First-principles data

| crystal | symmetry | system | method | remark | magnetization M [μ_B/atom] | observed |
|---|---|---|---|---|---|---|
| MnCdTe2 | R3m, No. 160 | 0.5 GPa | DFT-LDA | not the ground state | 1.25 | - |
| Ni3Pd | Fm-3m, No. 225 | 7.5 GPa | DFT (PBE) | - | 0.51 | Ni0.75Pd0.25 (alloy, Fm-3m) at ambient pressure: saturation moment per atom 0.59 μB |
| CoMoS2Se2 | - | ultrathin sheet, in-plane uniaxial ε = -1.5%, ⊥ shortest lattice translation | DFT (PBE) | - | 0.16 | - |
| Fe2Co4InAl | R-3m, No. 166 | - | DFT (PBEsol) | - | 1.25 | - |
| Li2CdMnF7 | Imma, No. 74 | - | PBE+U | - | 0.36 | - |
| LuCr5Al7 | Imm2 | - | DFT (PBE) | - | 0.00 | - |
| K3NaFeCl6 | R-3m, No. 166 | - | r2SCAN meta-GGA | - | 0.36 | - |
| Co3Pt2Cu3 | P4mm | -1% biaxial strain in the (001) plane | r2SCAN meta-GGA | - | 0.81 | - |